Within PBEsol, ordered PbS0.5Se0.5 [C2/m, No. 12] is found to have a cell volume per atom of 26.9 Å³ per atom. ordered InP0.4As0.6 [R3m, No. 160] was studied in RPBE, where its cell volume per atom equals 29.7 Å³ per atom. Within SCAN, tetragonal GeO2 (starting from the rutile prototype) is found to have a cell volume per atom of 9.3 Å³ per atom. In the lab, it shows a volume of 9.20 Å³/atom (diffraction). PbSiGe2 [P3m1, No. 156] was studied in PBE, where its cell volume per atom equals 27.5 Å³ per atom. Within rev-vdW-DF2, 2H-WTe2 [P63/mmc] is found to have a cell volume per atom of 25.5 Å³ per atom. AlS [I4/mcm] (at 2 GPa) was studied in PBEsol, where its cell volume per atom equals 18.6 Å³ per atom. NaCdHBr2 [Pmmm, No. 47] was studied in MACE-MPA-0 (machine-learned potential), where its cell volume per atom equals 23.0 Å³ per atom. Within PET-OMat-S (machine-learned potential), hexagonal LiO (+0.8% strain applied along the [11-20] axis) is found to have a cell volume per atom of 8.3 Å³ per atom. In the lab, unstrained LiO (P63/mmc) shows a volume of 8.37 Å³/atom (diffraction). Within PBEsol, MnVO3 [R3c, No. 161] is found to have a cell volume per atom of 8.9 Å³ per atom. hcp Ir [P6_3/mmc, No. 194] (biaxially strained by -3% in the (11-20) plane) was studied in MEAM (force field), where its cell volume per atom equals 13.7 Å³ per atom. When unstrained Ir (Fm-3m) is measured, the volume is 14.15 Å³/atom (diffraction). 2H-SiC (initial structure: wurtzite) was studied in vdW-DF-cx, where its cell volume per atom equals 10.6 Å³ per atom. Measurements on it find a volume of 10.34 Å³/atom (diffraction). ordered Hg0.5Zn0.5Se [P6_3mc, No. 186] was studied in LDA, where its cell volume per atom equals 24.8 Å³ per atom. ordered GeS0.2Te0.8 [Cm, No. 8] was studied in PBEsol, where its cell volume per atom equals 24.7 Å³ per atom. ThCr2Si2-type KNi2Se2 [I4/mmm] (at 1.5 GPa) was studied in r2SCAN, where its cell volume per atom equals 19.3 Å³ per atom. As measured, KNi2Se2 (I4/mmm) at ambient pressure has a volume of 20.49 Å³/atom (diffraction). Within LDA, Tl2VCS [P-6m2, No. 187] (FM) is found to have a cell volume per atom of 18.7 Å³ per atom. ScTi3C4 [Cmmm] (-3% biaxial strain in the (010) plane) was studied in PBE, where its cell volume per atom equals 10.3 Å³ per atom.